Computed values

formula, space group, case, experiment, functional, remark, result
TaIr2, I41/amd, "(001) surface, 12.0 Å film", -, hybrid DFT (HSE06), -, theoretical band gap 0.0 eV
Mg2CdZnO4, P-4m2, "Ag substituting for Zn, 1 in 8", -, mBEEF, -, theoretical widest gap near the Fermi level 1.102 eV; theoretical gap between filled and empty levels 0.457 eV
F2 N2 Zn1, "C2/m, No. 12", "substitutional Ga impurity at the Zn site, 1 out of 7", -, SCAN+rVV10, -, theoretical widest gap near the Fermi level 5.034 eV; theoretical gap between filled and empty levels 0.000 eV
Ir1 Pd1 V14, "Pm-3m, No. 221", -, -, DFT (PBEsol), -, shear modulus (Hill average) 55.78 GPa; Young's modulus (Hill average) 154.2 GPa; highest zone-centre vibration of the computed cell 334.7 cm⁻¹; energy of mixing from V7Ir and V7Pd in the Im-3m structure -3.780 meV/atom; Poisson's ratio (Hill average) 0.382; longitudinal speed of sound in a polycrystal 6.015 km/s
Ca2 Cu4 Ga2 La1(001), "C2/m, No. 12", slab thickness = 16.1 Å, -, hybrid DFT (HSE06), doubtful: it includes the strain energy of another functional's geometry, surface energy 0.7 J/m²
Al1 Ge1 La1, "P6_3/mmc, No. 194", "neutral La vacancy defect (site 2 of 2), 48 atoms per supercell, pure elements as reference", -, hybrid DFT (HSE06), doubtful: it includes the strain energy of another functional's geometry, formation energy 3.3 eV
F18 Li6 Si1 Sn2, "P3, No. 143", -, -, hybrid DFT (HSE06), -, theoretical band gap 8.2 eV
La3 Mn2 N5(010), "Immm, No. 71", slab thickness = 7.5 Å, -, hybrid DFT (HSE06), not the ground state, magnetic moment 0.5 μB per atom
In6P5As, Pm, "S substituting for P (site 2 of 5), 1 in 10", -, TPSS, -, theoretical widest gap near the Fermi level 0.279 eV; theoretical gap between filled and empty levels 0.000 eV
PtCoO2, R-3m, "Na substituting for Co, 1 in 7", -, PBEsol+DMFT, -, largest lasting moment of a d shell in the paramagnet 0.006 μB; largest instantaneous moment of a d shell 1.069 μB
Ag2 Al7, "P-31m, No. 162", -, -, DFT (r2SCAN), -, volume 16 Å³ per atom
Au(0001), "R-3m, No. 166", slab thickness = 4.8 Å, Au (Fm-3m): work function = 5.1 eV (photoelectric), optPBE-vdW, doubtful, work function 5.7 eV
Al6 Ca4 O13, "I-43m, No. 217", "substitutional Y impurity at the Ca site, 1 out of 8", -, DFT (PBEsol), doubtful, net spin moment of the cell 0.407 μB; largest spin moment on one atom 0.004 μB
Pt8Bi, C2/m, -, -, DFT (PBEsol), -, theoretical band gap 0.0 eV
tetragonal YNbO4(001), "I4_1/a, No. 88", slab thickness = 13.6 Å, "bulk YNbO4 (monoclinic fergusonite, C2/c): band gap = 4.56 eV (powder, 300 K, diffuse reflectance)", HSE12, -, theoretical band gap 5.9 eV
Al1 Ga1 P2, "C2, No. 5", "substitutional Pb impurity at the Ga site (site 3 of 3), 1 out of 9", -, r2SCAN+rVV10, -, substitution energy 2.4 eV
Ba6 Ni5 O15, "R32, No. 155", "substitutional Pt impurity at the Ni site (site 2 of 3), 1 out of 5", -, DFT (PBEsol), -, substitution energy 0.4 eV
NiAgCu2Al6, Cm, "neutral Al vacancy (site 5 of 6), 30-atom cell", -, vdW-DF2, -, density of states within about 0.4 eV of the Fermi level 0.237 states/eV per atom
H6 Li2 Pt1, "Fm-3m, No. 225", "substitutional Cr impurity at the Pt site, 1 out of 8", -, DFT (PBEsol), "doubtful: the moment doesn't fit the electron count, so bands are partly filled on this k-mesh", net spin moment of the cell 2.983 μB; largest spin moment on one atom 1.826 μB
MgZn7SeTe7, Pmm2, -, -, hybrid DFT (HSE06), -, elastic Debye temperature 227.1 K
P1 Sr2, "R-3m, No. 166", -, -, optB88-vdW, -, theoretical band gap 0.0 eV
Al2 Ca1 Te4, "P4/nbm, No. 125", -, -, GAM, -, lowest optical phonon at the zone centre (negative if imaginary) 32.96 cm⁻¹; mean electronic relative permittivity 7.410; long-wavelength refractive index (mean over directions) 2.722
Cu4 Pt1 Ti1, "F-43m, No. 216", "substitutional Ta impurity at the Ti site, 1 out of 4", -, rev-vdW-DF2, -, density of states within about 0.4 eV of the Fermi level 0.480 states/eV per atom
Mo4Ni3, P6/mmm, -, -, rev-vdW-DF2, doubtful: it includes the strain energy of another functional's geometry, formation energy 0.0 eV per atom
Si8 Ti7 V1, "Pmmm, No. 47", "substitutional Al impurity at the Si site (next to 4 Si, 7 Ti and 1 V), 1 out of 16", -, hybrid DFT (HSE06), -, density of states within about 0.4 eV of the Fermi level 0.454 states/eV per atom
Ba1 Cu1 La1 S2 Se1, "Cmcm, No. 63", "neutral S interstitial, 36 atoms per supercell, pure elements as reference", -, DFT (r2SCAN), -, formation energy 0.6 eV
C1 Cr2 Si2 Y2(100), "C2/m, No. 12", slab thickness = 12.8 Å, -, r2SCAN+rVV10, doubtful, work function 3.8 eV
SrSb2O6, C2/m, -, "SrSb2O6 (P-31m): band gap = 5.0 eV (powder, optical)", evGW0@r2SCAN, -, theoretical band gap 4.6 eV
Sc5Pd4Si6, C2/m, "W substituting for Sc (12-fold site), 1 in 10", -, PET-OMat-S (machine-learned potential), -, substitution energy 2.7 eV
O2 Sn1 V1(11-20), "R-3m, No. 166", slab thickness = 4.6 Å, -, DFT (r2SCAN), -, magnetic moment 0.4 μB per atom
Rh2 Sn1 Y1(100), "I4/mmm, No. 139", slab thickness = 4.5 Å, -, MACE-MPA-0 (machine-learned potential), doubtful, surface energy 0.9 J/m²
M'-type LuTaO4, -, "substitutional Sb impurity at the Lu site, 1 out of 4", -, hybrid DFT (HSE06), -, theoretical widest gap near the Fermi level 3.842 eV; theoretical gap between filled and empty levels 3.842 eV